Within DFT-r2SCAN, O6Ru2Sr [P-31m, No. 162] (+0.75% isotropic strain within the (11-20) plane) is found to have a lattice parameter a of 5.287 Å, a c-axis lattice parameter of 5.155 Å, a density of 5.172 g/cm^3, a mean nearest-neighbour (NN) spacing of 1.999 Å, a shortest bond length from Ru to its first coordination sphere of 1.928 Å and a longest Ru–neighbour distance in the first coordination sphere of 1.936 Å. In experiments on unstrained O6Ru2Sr (P-31m), a = 5.201, c = 5.23 Å (293 K, X-ray powder diffraction).
VPt2Se5Te [P3m1] was studied in DFT-HSE06, where its electronic DOS in a window of about ±0.2 eV centered on the Fermi energy equals 0.195 states/eV per atom, its spin polarization near EF equals 24.78 % and its maximum atom-resolved spin moment equals 1.906 Bohr magnetons.
Within rev-vdW-DF2, Al2IBr [C2/m] is found to have a ΔEf of -0.60 eV per atom.
Au2FeMn5N2 [I4/mmm, No. 139] was studied in DFT-r2SCAN, where its total magnetic moment per atom equals 2.12 μB per atom.
Within DFT-HSE06, SiGe [Pmma] is found to have a mean atomic volume of 21.3 A^3/atom.
CrRuP [Pnma] (at 7.5 GPa) was studied in BLYP, where its maximum atom-resolved spin moment equals 2.397 Bohr magnetons.
Within DFT-r2SCAN, AgAlTe2 (silver aluminum telluride) [Pmn21, No. 31] is found to have a density of 5.224 g/cm^3 and a mean nearest-neighbour (NN) spacing of 2.614 Å.
Within DFT (LDA), AlCa2Pt2 [Immm, No. 71] (uniaxially strained by +1.5% along [001], zero transverse strain) is found to have an electronic DOS in a window of about ±0.2 eV centered on the Fermi energy of 0.424 states/eV per atom.
AuMnSe4 [P2/m, No. 10] (uud state) was studied in DFT-r2SCAN (remark: doubtful), where its ΔE vs. the calculation with initially parallel spins equals 80.31 meV per Mn atom.
Within r²SCAN+SOC, Ge3In2S3Te3 [R3m, No. 160] is found to have an electronic DOS in a window of about ±0.4 eV centered on the Fermi energy of 0.206 states/eV per atom.
AsGa2In4P5 [P3m1, No. 156] (+3% [1-100] uniaxial strain) was studied in DFT-r2SCAN, where its mean atomic volume equals 24.7 A^3/atom.
FeTe (iron telluride) [Fm-3m, No. 225] was studied in PBEsol+SOC (remark: not the ground state), where its electronic DOS in a window of about ±0.2 eV centered on the Fermi energy equals 2.231 states/eV per atom, its maximum atom-resolved spin moment equals 2.530 Bohr magnetons and its magnitude of the largest atomic orbital magnetic moment equals 0.175 Bohr magnetons. In the lab, FeTe (P4/nmm) shows an ordered moment of 2 μB (for Fe, approximate, slightly off-stoichiometric).
Within DFT-HSE06, Al3P2Sb [Immm, No. 71] (remark: doubtful: it includes the strain energy of another functional's geometry) is found to have a ΔEf of -0.22 eV per atom.
Within HISS, Co3Lu2NiSi4 [C222, No. 21] is found to have a theoretical bandgap of 0.00 eV.
Within HSE03, AuCr2Se4 [Fd-3m, No. 227] is found to have a theoretical bandgap of 0.00 eV.
C18H14O2Se2 [P-1, No. 2] was studied in HSE06+D3, where its density equals 1.765 g/cm^3, its mean nearest-neighbour (NN) spacing equals 1.172 Å, its lattice parameter a equals 3.948 Å, its cell length b equals 10.09 Å, its c-axis lattice parameter equals 10.89 Å and its Se-site bond length averaged over the 2 nearest neighbours equals 1.863 Å.
AlB4N5 [I-4m2, No. 119] (-1.5% isotropic strain within the (100) plane) was studied in DFT-HSE06, where its mean atomic volume equals 6.5 A^3/atom.
NaF5 [I41/amd] (at 20 GPa) was studied in MACE-MPA-0 (machine-learned potential), where its mean atomic volume equals 10.3 A^3/atom.
Within HISS, La5O12Sn2 [C2/m, No. 12] is found to have a theoretical bandgap of 0.00 eV.
Within DFT-HSE06, Ca2GeS4 [P21/m] (+2.4% uniaxial strain along [001], other dimensions held) is found to have a mean nearest-neighbour (NN) spacing of 2.387 Å, a shortest bond length from Ca to its first coordination sphere of 2.830 Å and a longest Ca–neighbour distance in the first coordination sphere of 3.032 Å.
HfS8Sn2Ti [C2/m, No. 12] (+2.4% isotropic strain within the (001) plane) was studied in DFT-HSE06, where its mean atomic volume equals 23.4 A^3/atom.
Within DFT-HSE06, MnSe (manganese selenide) [P-3m1, No. 164] (-2% isotropic strain within the (0001) plane) is found to have a total magnetic moment per atom of 0.00 μB per atom.
Cr2LaSi2 [I4/mmm, No. 139] (+1.6% [110] uniaxial strain) was studied in DFT-r2SCAN, where its mean atomic volume equals 18.9 A^3/atom.
Within SOGGA, In2O5Pb2 [Immm, No. 71] is found to have a mean atomic volume of 24.1 A^3/atom.
Within AM05, MgGeO3 (magnesium metagermanate) [R3, No. 146] (R3 ordered phase, 88% dissimilar pairs) is found to have a me* of 0.33 m_e.
Br2ClTi [Amm2, No. 38] was studied in HSE06+D3, where its theoretical bandgap equals 1.70 eV.
Ba3O5Sn [P-43m, No. 215] (fixed Ba3GeO5 cell) was studied in OFR2, where its theoretical Eg^dir equals 1.391 eV.
Within PBEsol+D3, Cl6SiSr [Fm-3m, No. 225] (remark: doubtful: it includes the strain energy of another functional's geometry) is found to have a ΔEf of -1.55 eV per atom.
Ba2FeMoO6 [P4/mmm] was studied in PBEsol+SOC, where its total magnetic moment per atom equals 0.36 μB per atom. Measurements on Ba2FeMoO6 (Fm-3m) find a saturation moment per atom of 0.39 μB (powder, 5 K, SQUID magnetometry at 5 T).
PdTaTe4 [Cm, No. 8] (+1% isotropic strain within the (100) plane) was studied in r²SCAN+rVV10, where its lattice parameter a equals 14.02 Å, its cell length b equals 3.856 Å, its c-axis lattice parameter equals 6.552 Å, its density equals 8.218 g/cm^3, its mean nearest-neighbour (NN) spacing equals 2.707 Å and its shortest bond length from Pd to its first coordination sphere equals 2.710 Å.
Within DFT (LDA), BaCdAsF [P4/nmm] is found to have a theoretical bandgap of 0.96 eV.
Within DFT-HSE06, Ba2F6Ni [P-3m1, No. 164] is found to have a total magnetic moment per atom of 0.22 μB per atom.